{"formula": "triclinic Sb4Se3Te3", "sg": "P-1", "case": "P at the Se position (3-fold site), substituted fraction x = 1/9", "xc": "PBE+D3(BJ)", "a-axis lattice constant [Å]": 4.123, "lattice constant b [Å]": 7.120, "c-axis length [Å]": 10.00, "avg. dopant–NN distance (3 neighbors) [Å]": 2.643, "ΔV_atom/V_atom [%]": -1.294}
{"formula": "tetragonal Cd2Hg2LuEu3", "sg": "P-4m2", "xc": "DFT (PBE)", "theoretical density [g/cm^3]": 9.220, "average nearest-neighbor distance ⟨dNN⟩ [Å]": 3.292, "a-axis lattice constant [Å]": 5.433, "c-axis length [Å]": 7.668, "avg. distance from Eu to its 8 NNs [Å]": 3.347, "avg. distance from Lu to its 8 NNs [Å]": 3.263}
{"formula": "CoPtO2 delafossite", "case": "(11-20)-oriented surface, 4.2 Å thick", "xc": "r2SCAN+rVV10", "density of states within about 0.2 eV of the Fermi energy [states/eV per atom]": 0.566}
{"formula": "MgZn4O5", "sg": "R3m", "case": "neutral Zn vacancy (site 2 of 4), 30-atom cell", "xc": "DFT (PBEsol)", "remark": "doubtful: the moment doesn't fit the electron count, so bands are partly filled on this k-mesh", "theoretical widest DOS gap near the Fermi level EF [eV]": 1.025, "theoretical HOMO-LUMO energy gap ΔEHL [eV]": 0.000, "observed": "Mg0.2Zn0.8O (wurtzite, P63mc): band gap 3.58 eV (film, 300 K, UV-Vis transmittance and reflectance)"}
{"formula": "rhombohedral AgNa3O2", "sg": "R-3c", "xc": "MACE-MPA-0 (machine-learned potential)", "V/N [Å³/atom]": 16, "observed": "AgNa3O2 (Ibam): volume 14.74 Å³/atom (diffraction)"}
{"formula": "α-cristobalite SiO2", "sg": "P41212", "case": "(001) surface, 5.3 Å film", "xc": "PBE0@PBE", "theoretical bandgap energy [eV]": 6.1, "observed": "bulk SiO2 (amorphous, fused silica): band gap 9.0 eV (298 K)"}
{"formula": "trigonal Zn2STe", "sg": "P3m1", "xc": "DFT (PBEsol)", "a-axis lattice constant [Å]": 4.036, "c-axis length [Å]": 6.644}
{"formula": "ZrTiS4", "sg": "P21/m", "case": "(010) surface, 3.7 Å film", "xc": "DFT (PBEsol)", "average nearest-neighbor distance ⟨dNN⟩ [Å]": 2.312, "vertical distance between the film's topmost and bottommost nuclei [Å]": 3.353, "closest atom–atom distance [Å]": 2.197}
{"formula": "orthorhombic BiNb2TaO10", "sg": "Amm2", "case": "Sn at the Nb position (site 1 of 2), substituted fraction x = 1/4", "xc": "DFT (PBE)", "net spin magnetization integrated over the cell [μ_B]": 0.996, "largest single-site spin moment (m_max) [μ_B]": 0.157}
{"formula": "zincblende InN", "xc": "DFT (PBE)", "remark": "doubtful: it includes the strain energy of another functional's geometry", "E_f [eV per atom]": 0.0, "observed": "InN (P63mc): formation enthalpy -4.8 kcal/mol (298 K)"}
{"formula": "VO2(R)", "case": "(001)-oriented surface, 4.2 Å thick", "xc": "DFT (PBEsol)", "workfunction [eV]": 4.8, "observed": "VO2 (P21/c): work function 4.81 eV"}
{"formula": "rhombohedral NbBiSn2O6", "sg": "R3", "xc": "r2SCAN+rVV10", "directionally averaged hole effective mass (harmonic mean) [mₑ]": 0.598}
{"formula": "hexagonal TiIn2MgN4", "sg": "P-6m2", "case": "(11-20)-oriented surface, 5.3 Å thick", "xc": "DFT (PBEsol)", "average nearest-neighbor distance ⟨dNN⟩ [Å]": 2.007, "vertical distance between the film's topmost and bottommost nuclei [Å]": 3.926, "closest atom–atom distance [Å]": 1.806}
{"formula": "tetragonal Ni2B", "sg": "I4/mcm", "case": "(101)-oriented surface, 6.5 Å thick", "xc": "DFT (PBE)", "average nearest-neighbor distance ⟨dNN⟩ [Å]": 2.021, "vertical distance between the film's topmost and bottommost nuclei [Å]": 5.246, "closest atom–atom distance [Å]": 1.954}
{"formula": "Ga2Ni2S4BrCl3", "case": "2D slab", "xc": "HSE06 hybrid DFT", "remark": "doubtful: a missing or small moment may come from starting with too little spin, or none", "largest single-site spin moment (m_max) [μ_B]": 0.000}
{"formula": "In3Ga2AlP6", "sg": "P3m1", "case": "Ge substituting for P (site 3 of 6), 5.56% Ge", "xc": "DFT (PBEsol)", "a-axis lattice constant [Å]": 3.998, "c-axis length [Å]": 19.81, "avg. dopant–NN distance (4 neighbors) [Å]": 2.556, "ΔV_atom/V_atom [%]": 0.488}